Simulation summary

r²SCAN gives Hf$_{2}$CeN$_{4}$ (space group Cmcm) a net magnetic moment of 0.00 μB per atom.

HSE06 gives Ba2CeOsO6 (space group Fm-3m) a theoretical least direct gap of 1.29 eV.

r²SCAN predicts that La$_{2}$O$_{6}$S (space group C2/c) has an electronic permittivity by r2SCAN of 3.58.

r²SCAN predicts that RhCo$_{2}$ (space group Cmcm) has a largest atomic moment of 2.08 μB, a magnetisation of 1.55 T, a size of the spin polarisation at Fermi level of 69 % and a lead of parallel spins over the best other order of 172 meV per magnetic atom.

r2SCANh predicts that CaSn$_{2}$GeS$_{6}$O$_{24}$ (space group R3) has a volume of 15.1 Å³ per atom.

r2SCAN+rVV10 gives ReVHf$_{2}$Cr$_{2}$O$_{16}$ (space group P-1) a density of 4.56 g/cm³, an energy above competing phases of 19 meV/atom and a cohesive energy of 6.01 eV/atom.

r²SCAN predicts that MgSiO$_{3}$ (space group Pmma) has a volume of 11.1 Å³ per atom. When MgSiO3 (Pbca) is measured, the volume is 10.41 Å³/atom (diffraction).

r²SCAN predicts that ZnCu$_{2}$Ir (space group R3m) has a formation energy of -0.02 eV per atom.

HSE06 gives AlGaS$_{3}$ (space group R3m) a theoretical least direct gap of 3.32 eV.

RPBE gives a (210)-oriented surface of Ni$_{3}$Ge$_{2}$ (space group Pnma) (slab: large) an adsorption energy of H by RPBE of -0.01 eV, an adsorption energy of Cl by RPBE of -0.72 eV and an adsorption energy of H less that of Cl by RPBE of 0.71 eV.

r²SCAN gives Li3VO4 (space group I-42m) an electronic permittivity by r2SCAN of 3.08.

r2SCAN+rVV10 predicts that WN$_{18}$ (space group P-3) has a formation energy of 0.55 eV per atom.